First-principles data

## CsLiAu2Te2 (Cccm)
r²SCAN results
magnetic moment: 0.00 μB per atom

## CsAlTe2 (#140)
r²SCAN results
V/N: 38.0 Å3/atom

## Al3Cr3P2Te6 (R-3m)
r²SCAN results
site magnetic moment (max.): 2.99 μ_B
magnetisation μ0M: 0.00 T
energy advantage of parallel spin alignment over the best alternative arrangement: -14 meV per magnetic atom

## Li2HfV2O5 (#12)
r²SCAN results
mass density: 6.50 g/cm3
energy relative to the most stable decomposition products: 32 meV atom⁻¹
E_coh: 6.02 eV atom⁻¹

## YMg3Pt3Sn2 (#38)
PBE results
mass density: 8.87 g/cm3
energy relative to the most stable decomposition products: 49 meV atom⁻¹
E_coh: 4.27 eV atom⁻¹
density of states at the Fermi level: 0.49 per eV per atom

## CsOsCl6 (#216)
HSE06 results
calculated lowest direct bandgap: 2.29 eV

## Pb2BrF3 (P-3m1)
HSE06 results
calculated band gap Eg: 5.02 eV

## CsNb3Te3 (P63/m)
r²SCAN+rVV10 results
V/N: 31.1 Å3/atom

## Ca3Ge (#62)
PBE results
V/N: 32.4 Å3/atom

## Au3In5Sb (#44)
r²SCAN results
magnetic moment: 0.00 μB per atom

## Gd3Co7B2 (#166)
r²SCAN results
formation energy from the elements: -0.18 eV atom⁻¹

## Li2ScCu2Al (#156), spin-restricted
PBE results
V/N: 15.5 Å3/atom

## Ni5SnAsP3 (#36), spin-restricted
r²SCAN results
V/N: 13.6 Å3/atom

## CdUF6 (P21/m)
r²SCAN results
magnetic moment: 0.00 μB per atom

## Tl2Sn2S5 (#15)
r²SCAN results
magnetic moment: 0.00 μB per atom

## VMnGe (#59)
r²SCAN results
V/N: 14.1 Å3/atom

## Cs2TlBiCl6 (#225)
r²SCAN+rVV10 results
compression modulus: 21 GPa

## CoHBO3 (#9)
r²SCAN results
site magnetic moment (max.): 2.43 μ_B
magnetisation μ0M: 0.00 T
energy advantage of parallel spin alignment over the best alternative arrangement: -23.7 meV per magnetic atom

## inverse spinel NiFe2O4 (#74), transition: Curie
r²SCAN+U fit to orders, Monte Carlo results
TC (energy-mapping method): 715 K
lab value: NiFe2O4 (spinel, Fd-3m): Curie temperature = 858 K (inverse spinel)

## AlN2Cl3 (#186)
r²SCAN+D4 results
εs: 3.1

## Ta2C (#58), spin-restricted
PBE results
V/N: 13.9 Å3/atom
lab value: Ta2C (P-3m1): volume = 13.77 Å³/atom (293 K, diffraction)

## Li(NH3)Cl (#31)
r²SCAN+rVV10 results
formation energy from the elements: -0.97 eV atom⁻¹
lab value: Li(NH3)Cl (phase not stated): formation enthalpy = -121.1 kcal/mol, or -0.8752 eV/atom (single crystal)

## NaBaVO4 (#156)
r²SCAN+rVV10 results
formation energy from the elements: -2.86 eV atom⁻¹

## LiCu (#129)
r²SCAN results
magnetic moment: 0.00 μB per atom